Simulation summary

GaAl2N3 (space group I-4m2, #119) / PBEsol / crystal density: 4.258 g cm⁻³ / average distance from each atom to its closest neighbor: 1.903 Å / cell length a: 3.127 Å / cell length c: 13.21 Å / avg. NN distance at the N site (4 neighbors): 1.913 Å
wurtzite BP (space group P63mc, #186) / PBEsol / crystal density: 3.004 g cm⁻³ / average distance from each atom to its closest neighbor: 1.952 Å / cell length a: 3.180 Å / cell length c: 5.275 Å / minimum pair distance r_min around B sites: 1.952 Å [experiment: BP (F-43m): density = 2.9 g/cm³]
TiO (space group P63/mmc, #194) / PBEsol / crystal density: 5.671 g cm⁻³ / average distance from each atom to its closest neighbor: 2.136 Å / cell length a: 2.747 Å / cell length c: 5.721 Å / avg. NN distance at the O site (6 neighbors): 2.136 Å [experiment: TiO (phase not stated): density = 4.888 g/cm³ (298 K)]
SnSiO4 (space group I41/amd) / PBEsol / crystal density: 5.451 g cm⁻³ / average distance from each atom to its closest neighbor: 1.713 Å / cell length c: 6.088 Å
Hf2ZrC2N (space group P-3m1) / PBEsol / crystal density: 11.07 g cm⁻³ / average distance from each atom to its closest neighbor: 2.275 Å / cell length a: 3.251 Å / cell length c: 7.971 Å / avg. NN distance at the Zr site (6 neighbors): 2.337 Å
TaRhW2 (space group P4/mmm) / PBEsol / crystal density: 17.20 g cm⁻³ / average distance from each atom to its closest neighbor: 2.679 Å / cell length a: 3.789 Å / cell length c: 4.381 Å / avg. NN distance at the W site (12 neighbors): 2.824 Å
KAs4O6I (space group P6/mmm, #191) / r²SCAN / crystal density: 4.145 g cm⁻³ / average distance from each atom to its closest neighbor: 2.077 Å / cell length a: 5.295 Å / cell length c: 9.265 Å / avg. NN distance at the I site (24 neighbors): 3.822 Å [experiment: a = 5.27, c = 9.157 Å (diffraction)]
Ga4NAs3 (space group P-43m, #215) / PBEsol / crystal density: 5.548 g cm⁻³ / average distance from each atom to its closest neighbor: 2.199 Å / cell length a: 5.371 Å / avg. NN distance at the N site (4 neighbors): 2.062 Å